{"compound": "tetragonal stannous oxide", "measured": "a = 3.79, c = 4.83 Å (romarchite), density = 6.4 g/cm³ (tetragonal, PbO (red) type, X-ray)", "method": "PBE+D3(BJ)", "cell parameter a [angstrom]": 3.822, "unit-cell parameter c [angstrom]": 4.739, "ρ [g/cm^3]": 6.462, "mean nearest-neighbour distance [angstrom]": 2.235}
{"compound": "Ga2PAs", "space_group": "Cm", "system": "-1% biaxial strain in the (100) plane", "method": "r2SCAN meta-GGA", "longest P bond length in the first coordination shell [angstrom]": 2.367, "strain perpendicular to the (100) plane [%]": 0.533}
{"compound": "fluorite-type PtGa2", "system": "+0.8% biaxial strain parallel to (001)", "measured": "unstrained PtGa2 (Fm-3m): volume = 17.21 Å³/atom (diffraction)", "method": "DFT (PBE)", "average volume per atom [Å³/atom]": 18.2}
{"compound": "MnCo2", "space_group": "P-3m1", "method": "DFT (PBEsol)", "enthalpy of formation [eV/atom]": 0.05}
{"compound": "platinum monosilicide", "space_group": "P6_3/mmc", "method": "r2SCAN meta-GGA", "near-Fermi-level density of states (DOS, window half-width ≈ 0.2 eV) [states/eV per atom]": 0.326, "average band velocity magnitude at E_F [10⁵ m/s]": 9.788, "energy per atom referenced to the Pnma structure [meV/atom]": 96.72}
{"compound": "Sr2RuPbO6", "space_group": "P4/mmm", "method": "DFT-LDA", "remark": "doubtful: the run may have ended in a false, metastable or unconverged electronic or spin state", "near-Fermi-level density of states (DOS, window half-width ≈ 0.2 eV) [states/eV per atom]": 0.555, "largest on-site spin moment [μ_B]": 0.000}
{"compound": "Ti5CN4", "space_group": "R-3m", "system": "-3% biaxial strain parallel to (11-20)", "method": "DFT-LDA", "near-Fermi-level density of states (DOS, window half-width ≈ 0.2 eV) [states/eV per atom]": 0.352}
{"compound": "ScInO3", "space_group": "R3c", "method": "r2SCAN meta-GGA", "remark": "without LO-TO splitting", "top zone-centre optical mode [1/cm]": 637}